Calculated properties

Compound	Space group	System	Method	Result	measured
alpha-plumbous fluoride	-	+0.5% biaxial strain parallel to (010)	PBEsol	energy relative to the unstrained cell 0.188 meV/atom; mean in-plane stress, positive in tension 0.372 GPa	-
KScO2	R-3m, #166	+3% axial strain in the [1-100] direction	LDA	volume 13 Å³/atom	-
Ti (titanium)	Im-3m, #229	-	optB86b-vdW	volume 17 Å³/atom	volume = 17.68 Å³/atom (298 K, diffraction)
2H-SiC	P63mc	+2.4% uniaxial strain along [1-100]	PBEsol	energy relative to the unstrained cell 8.600 meV/atom; uniaxial stress, positive in tension 11.09 GPa	-
ordered NiGe0.5Si0.5	Pmc21, #26	-0.5% axial strain in the [010] direction	LDA (VWN)	density of states within about 0.2 eV of the Fermi level 0.272 states/eV per atom	-
CuAu-ordered GaAlAs2	P-4m2	+1% biaxial strain in the (001) plane	PBE	strain normal to the (001) plane -0.912 %	-
WCrO6	Amm2, #38	-	vdW-DF-cx	hole mass (harmonic mean over directions) 1.506 m_e	-
ZrHfCN	Cm, #8	+3% biaxial strain parallel to (010)	LAK	density of states within about 0.2 eV of the Fermi level 0.243 states/eV per atom	-